AlBNP [No. 156], uniaxially strained by +1% along [11-20]
functional: PBEsol
lattice constant a: 3.157 Å
lattice constant c: 5.297 Å
density: 2.987 g/cm³
mean distance to the nearest neighbour: 1.767 Å
shortest distance from B to its first shell of neighbours: 1.594 Å
longest distance from B to its first shell of neighbours: 1.594 Å

ordered Sc0.5In0.5N [No. 160]
functional: PBEsol
lattice constant a: 3.483 Å
lattice constant c: 16.85 Å
density: 5.286 g/cm³
mean distance to the nearest neighbour: 2.101 Å

half-Heusler TiCoSb
functional: PBEsol
lattice constant a: 5.817 Å
density: 7.711 g/cm³
mean distance to the nearest neighbour: 2.519 Å
shortest distance from Sb to its first shell of neighbours: 2.519 Å
longest distance from Sb to its first shell of neighbours: 2.519 Å
observed: a = 5.883 Å (C1b half-Heusler, X-ray powder diffraction)

cristobalite-type BAsO4 [No. 82], pressurized to 10 GPa
functional: PBEsol
lattice constant a: 4.165 Å
lattice constant c: 6.849 Å
density: 4.185 g/cm³
mean distance to the nearest neighbour: 1.501 Å
shortest distance from As to its first shell of neighbours: 1.704 Å
longest distance from As to its first shell of neighbours: 1.704 Å
observed: BAsO4 (I-4) at ambient pressure: density 3.64 g/cm³; BAsO4 (tetragonal, I-4) at ambient pressure: a = 4.467, c = 6.79 Å

AlBN2 [R3m], -1% uniaxial strain along [0001]
functional: PBEsol
lattice constant a: 2.852 Å
lattice constant c: 13.87 Å
density: 3.355 g/cm³
mean distance to the nearest neighbour: 1.637 Å
shortest distance from Al to its first shell of neighbours: 1.801 Å
longest distance from Al to its first shell of neighbours: 1.866 Å

HgTe [No. 216], pressurized to 6 GPa
functional: r²SCAN
lattice constant a: 6.336 Å
density: 8.571 g/cm³
mean distance to the nearest neighbour: 2.743 Å
shortest distance from Hg to its first shell of neighbours: 2.743 Å
longest distance from Hg to its first shell of neighbours: 2.743 Å
change in volume: -10.64 %
observed: HgTe (coloradoite, F-43m) at ambient pressure: density 8.07 g/cm³ (natural mineral); HgTe (coloradoite, cubic, F-43m) at ambient pressure: a = 6.46 Å

half-Heusler YNiSb
functional: PBEsol
lattice constant a: 6.271 Å
density: 7.256 g/cm³
mean distance to the nearest neighbour: 2.715 Å
shortest distance from Y to its first shell of neighbours: 2.715 Å
longest distance from Y to its first shell of neighbours: 2.715 Å
observed: a = 6.312 Å (diffraction)

tetragonal PbTiO3 [No. 99]
functional: PBEsol
lattice constant a: 3.861 Å
density: 7.925 g/cm³
mean distance to the nearest neighbour: 1.991 Å
longest distance from O to its first shell of neighbours: 1.967 Å
observed: a = 3.889 Å (macedonite, tetragonal), density 7.82 g/cm³ (macedonite, tetragonal, natural mineral)

Li3Sb [No. 225]
functional: r²SCAN
lattice constant a: 6.532 Å
density: 3.399 g/cm³
mean distance to the nearest neighbour: 2.828 Å
observed: a = 6.572 Å (powder), density 3.29 g/cm³ (β)

Ta2Si [I4/mcm]
functional: PBEsol
lattice constant a: 6.137 Å
lattice constant c: 5.039 Å
density: 13.65 g/cm³
mean distance to the nearest neighbour: 2.586 Å
observed: a = 6.157, c = 5.04 Å (CuAl2 type), density 13.54 g/cm³ (tetragonal, theoretical density)

ordered Si0.5Ge0.5 [No. 187]
functional: PBEsol
lattice constant a: 3.903 Å
lattice constant c: 6.440 Å
density: 3.936 g/cm³
mean distance to the nearest neighbour: 2.379 Å

epsilon-TaN [No. 189], pressurized to 3 GPa
functional: PBEsol
lattice constant a: 5.164 Å
lattice constant c: 2.887 Å
density: 14.57 g/cm³
mean distance to the nearest neighbour: 2.071 Å
shortest distance from N to its first shell of neighbours: 2.033 Å
longest distance from N to its first shell of neighbours: 2.146 Å
observed: TaN (hexagonal, P-62m) at ambient pressure: density 14.1 g/cm³ (directly measured, not X-ray density); TaN (ε, hexagonal, P-62m) at ambient pressure: a = 5.191, c = 2.906 Å